rhombohedral PbSnSeTe(11-20) surface in R3m, #160, 4.4 Å film | HSEsol | electron affinity 3.48 eV
Sr2RuPbO6 in C2/m | r2SCAN (remark: doubtful: it includes the strain energy of another functional's geometry) | energy of mixing from SrRuO3 and SrPbO3 in the Cmcm structure -6.895 meV/atom
rutile TiO2 in P42/mnm, (110) surface, 6.5 Å film | PBE | ionization energy 7.43 eV; vs experimental value: ionisation energy = 7.67 eV (single crystal, (110) face, UPS work function plus XPS valence-band edge)
monoclinic magnesium mercury zinc telluride Mg2Hg2ZnTe5(0 1 0) surface in Cm, #8, 6.8 Å film | PET-OMat-S (machine-learned potential) | surface energy 0.22 J/m2
AuInSb in Amm2 | PBEsol | volume 24.5 Å³/atom
trigonal GaAlNAs in P3m1, #156 | PBE | density of states within about 0.4 eV of the Fermi level 0.139 states/eV per atom
monoclinic TiTaGe2Si2 in C2, #5 | PET-OMat-S (machine-learned potential) | shear modulus (Hill average) 99.55 GPa | Young's modulus (Hill average) 243.1 GPa | Poisson's ratio (Hill average) 0.221 | longitudinal speed of sound in a polycrystal 5.991 km/s | transverse speed of sound in a polycrystal 3.586 km/s | elastic Debye temperature 475.0 K
tetragonal LuNi2B2C in I4/mmm, #139 | WC (remark: doubtful: it includes the strain energy of another functional's geometry) | energy of formation -0.53 eV/atom